Calculated properties

Within DFT-PBE, ilmenite NiTiO₃ (remark: of the electrons alone, at long wavelengths) is found to have a refractive index n of 2.88 and a birefringence of 0.137.
K₂Mo₂O₇ (potassium molybdenum oxide) (P1̄) was studied in DFT-r2SCAN (remark: of the electrons alone, at long wavelengths), where its refractive index n equals 1.77 and its birefringence equals 0.219.
Within HSEsol, BaHo₂ZnO₅ (barium holmium zinc oxide) (Pnma) (remark: of the electrons alone, at long wavelengths) is found to have a refractive index n of 2.00 and a birefringence of 0.0148.
Within DFT-r2SCAN, orthorhombic SnSe (Pnma) (cell and ions relaxed in r2SCAN+rVV10) (remark: of the electrons alone, at long wavelengths) is found to have a refractive index n of 3.88 and a birefringence of 0.259. In the lab, it shows a refractive index of 3.595 (extrapolated to infinite wavelength).
Within revPBE+D3, scheelite-type PbMoO₄ (remark: D3 may have made this false; of the electrons alone, at long wavelengths) is found to have a refractive index n of 2.26 and a birefringence of 0.0934. Measurements on PbMoO4 (I41/a) find a refractive index of 2.402 (wulfenite, tetragonal, at 671 nm) and a size of the birefringence of 0.121 (wulfenite, at 589 nm).
Within DFT-PBE, NdAlO3 (R-3c) (remark: of the electrons alone, at long wavelengths) is found to have a refractive index n of 2.13 and a birefringence of 0.0317.
Within PBE0, NaCl-type LiH (remark: of the electrons alone, at long wavelengths) is found to have a refractive index n of 1.99 and a birefringence of 0.000. In experiments on it, the refractive index is 1.9 (prism indices at 436-589 nm extrapolated to infinite wavelength).
zinc-blende AlAs (F-43m) (on the r2SCAN+D4 structure) was studied in DFT-r2SCAN (remark: of the electrons alone, at long wavelengths), where its refractive index n equals 2.86 and its birefringence equals 0.000. When it is measured, the refractive index is 3.1 (approximate).